Computed values

At the PBEsol level, HfZnIn2 (P4/mmm) (remark: without LO-TO splitting) shows a highest optical phonon frequency at Γ of 179 1/cm.
According to HSE06, orthorhombic Ru₅Ag₃ (Amm2, No. 38) has a ΔE_f of 0.63 eV/atom.
According to PBEsol, tetragonal MgLaRu₂Ge₂ (P4mm, No. 99) has a ΔE_f of -0.54 eV/atom.
According to r2SCAN, cubic TaNbWMo (F4̄3m, No. 216) (remark: without LO-TO splitting) has a highest optical phonon frequency at Γ of 241 1/cm.
According to HSE06, tetragonal ZrTiAs (I4/mmm, No. 139) (at 10 GPa) has a lowest optical phonon frequency at Γ (imaginary shown as negative) of 128.5 1/cm.
In experiments on unstrained Fe3Pt (Cu3Au type, Pm-3m), the ordered moment is 2.7 μB (for Fe, 4.2 K, atomically ordered). According to r2SCAN+rVV10, L12 Fe₃Pt (Pm3̄m, No. 221) (+2.4% biaxial strain in the (110) plane) has a density of electronic states g(E) within roughly 0.2 eV on either side of the Fermi level of 0.677 states/eV per atom, a ⟨v_F⟩ of 3.763 10⁵ m/s, a spin polarization near E_F of -69.21 %, a largest atomic spin magnetic moment of 3.105 μB, a strain energy of -3.339 meV atom⁻¹ and a mean in-plane stress (negative in compression) of 2.043 GPa.
In experiments on CdAl2S4 (I-4), the band gap is 3.94 eV (single crystal, 85 K, transmittance and reflectance). According to GW (G0W0@r2SCAN), rhombohedral CdAl₂S₄ (R3̄m, No. 166) has a calculated energy band gap of 2.87 eV.
According to PBEsol, La2TiNbGe2 (P-4m2) (+2% biaxial strain in the (001) plane, other dimensions held) (remark: without LO-TO splitting) has a highest optical phonon frequency at Γ of 243 1/cm.
According to PET-OMat-S (machine-learned potential), hexagonal Cr₂GaB (P6₃/mmc, No. 194) has a volume of 11.6 Å3/atom.
At the r2SCAN+D3(BJ) level, orthorhombic PSF₃ (Pmn2₁, No. 31) (at 1 GPa) shows a calculated lowest direct band-gap energy E_dir of 5.293 eV.
At the PBEsol level, Sn2SiGe3 (Cm) shows a ΔE_f of 0.05 eV/atom.
According to PBEsol, monoclinic Sc₈Te₇S₅ (C2, No. 5) has a calculated energy band gap of 0.00 eV.
At the r2SCAN level, orthorhombic IrRuPt₂O₈ (Immm, No. 71) (remark: doubtful: the cells may be in different spin or electronic states, so their differences needn't come from the stated change) shows a density of electronic states g(E) within roughly 0.4 eV on either side of the Fermi level of 0.272 states/eV per atom and a maximum phonon frequency at Γ (simulation cell) of 770.8 1/cm.
At the HSE06 level, In7N3As3Sb (Imm2) (-1.6% uniaxial strain along [001]) shows a volume of 22.7 Å3/atom.
According to r2SCAN, rhombohedral NiCrF₆ (R3̄, No. 148) has a ΔE_f of -2.58 eV/atom.
According to LDA, tetragonal Au₂CdSiS₄ (I4̄2m, No. 121) has a harmonic average of the effective mass of holes over crystal directions of 0.183 m_0 and a maximum phonon frequency at Γ (simulation cell) of 487.7 1/cm.
At the HSE06 level, BeAg2TiO4 (I-42m) shows a calculated lowest direct band-gap energy E_dir of 2.933 eV.
At the r2SCAN level, tetragonal CsRbCaH₄ (I4mm, No. 107) shows a calculated lowest direct band-gap energy E_dir of 3.563 eV.
At the TASK level, SnGeS2 (Pm) shows a harmonic average of the effective mass of holes over crystal directions of 0.315 m_0.
Measurements on unstrained ZnS (8-layer polytype, P63mc) find a volume of 19.71 Å³/atom (diffraction). At the PBEsol level, 8H-ZnS (+0.8% biaxial strain in the (11-20) plane) shows a volume of 19.4 Å3/atom.
At the r2SCAN+D4 level, Fr2KSbH2F4 (I4/mmm) (remark: without LO-TO splitting) shows a highest optical phonon frequency at Γ of 1198 1/cm.
According to HSE06, trigonal MgCdHg₂Se₄ (P3m1, No. 156) has a calculated energy band gap of 0.75 eV.
Experiment gives unstrained InP (zinc blende, F-43m) a highest zone-centre phonon of 305 cm⁻¹ (single crystal, 300 K, Raman scattering). At the PBEsol level, wurtzite InP (-2.4% biaxial strain in the (11-20) plane, other dimensions held) (remark: without LO-TO splitting) shows a highest optical phonon frequency at Γ of 351 1/cm.
At the r2SCAN level, tetragonal AlSb (P4₂/mnm, No. 136) (-1.5% uniaxial strain along [110], other dimensions held) shows a strain energy of 1.612 meV atom⁻¹ and a uniaxial tensile stress (negative in compression) of -1.112 GPa.